First-principles data

When BAs (P63/mmc, #194) (biaxially strained by +1% in the (0001) plane) is calculated with GFN1-xTB (tight binding) (remark: without LO-TO splitting), the highest zone-center phonon is 803 cm-1. Experimentally, unstrained BAs (zinc blende, F-43m) has a highest zone-centre phonon of 698 cm⁻¹ (single crystal, 294 K, Raman spectroscopy). When Al5PAs4 (R3m) (+1% biaxial strain in the (0001) plane, other dimensions held) is calculated with DFT-PBEsol, the hole mass (harmonic mean over directions) is 0.251 m_e, the energy relative to the unstrained cell is 2.444 meV/atom and the mean in-plane stress, positive in tension is 1.773 GPa.